With PBEsol, we obtain for AlCoCu (Imma) a V/N of 12.2 Å³/atom.

With PBEsol+SOC, we obtain for KNdO2 (R-3m) (+1.5% biaxial strain in the (10-10) plane, other dimensions held) a DOS within ~0.2 eV of E<sub>F</sub> of 1.173 states/eV per atom, a maximum site-projected spin moment of 2.808 Bohr magnetons and a magnitude of the largest atomic orbital magnetic moment of 1.961 Bohr magnetons.

Calculations on CoRhSi<sub>2</sub>Sr<sub>2</sub> (P-4m2) with TM yield a DOS within ~0.2 eV of E<sub>F</sub> of 0.511 states/eV per atom.

With r2SCAN, we obtain for Y4Ag3Zn (P4/mmm) (-1% biaxial strain in the (001) plane) an a-axis length of 3.572 Å, a length of lattice vector c of 14.61 Å, a crystal density of 6.634 g/cm^3, a mean nearest-neighbour distance of 3.110 Å, a shortest Y–neighbor distance in the first coordination shell of 3.080 Å and a d<sub>max</sub> from Y to its first coordination shell of 3.693 Å.

Calculations on TiTe2 (P63/mmc) with PBEsol+DMFT yield a largest lasting magnetic moment of any d shell in the paramagnetic regime of 0.108 Bohr magnetons, a largest instantaneous d-electron local moment of 1.525 Bohr magnetons and a ratio of the quasiparticle effective mass to the band mass of 1.126.

Calculations on quaternary Heusler CoFeGaMn ((001)-plane biaxial strain: +1.5%) with LDA yield a net magnetization of 0.77 μB per atom. Experimentally, unstrained CoFeGaMn (F-43m) has a saturation moment per atom of 0.8 μB (5 K, SQUID magnetometry).

Calculations on CrMg<sub>2</sub>N<sub>4</sub>Ta (P2/m) (-0.75% [100] uniaxial strain) with r2SCAN yield a net magnetization of 0.00 μB per atom.

With PBEsol, we obtain for Cd3Hg2S5 (Imm2) (-0.75% biaxial strain in the (001) plane) a V/N of 25.0 Å³/atom.

With r2SCAN+rVV10, we obtain for Mn<sub>4</sub>Pt<sub>3</sub> (R3) (remark: not the ground state) a DOS within ~0.2 eV of E<sub>F</sub> of 0.588 states/eV per atom, a spin polarisation in the vicinity of the Fermi level of -40.59 % and a maximum site-projected spin moment of 4.053 Bohr magnetons.

With PBEsol+SOC, we obtain for CoGeTi (P-62m) (at 10 GPa) (remark: doubtful: the result may owe much to the strain of another method's geometry) a net magnetization of 0.08 μB per atom.

With PBEsol, we obtain for GeTi3O8 (P2/m) (remark: without LO-TO splitting) a top zone-centre optical mode of 799 cm^-1.

Calculations on C8H4N2S2 (P21/c) (at 6 GPa) with rVV10 yield a V/N of 9.5 Å³/atom. As measured, C8H4N2S2 (P21/c) at ambient pressure has a volume of 11.69 Å³/atom (153 K, diffraction).

Calculations on pseudobrookite MgO<sub>5</sub>Ti<sub>2</sub> ((010)-plane biaxial strain: -0.8%) with MS2 yield a calculated energy band gap of 3.24 eV. When unstrained MgO5Ti2 (pseudobrookite, Cmcm) is measured, the band gap is 3.4 eV.

With PBEsol, we obtain for Co<sub>5</sub>FeZn<sub>2</sub> (I4/mmm) a net magnetization of 1.16 μB per atom.

With SCAN+rVV10, we obtain for alpha-CaF<sub>2</sub> ((110)-plane biaxial strain: +3%) a m<sub>e</sub>* of 0.56 m_e.

With PBEsol, we obtain for Ti3Pd3Si2Ge (P-6) a ΔE<sub>f</sub> of -0.85 eV per atom.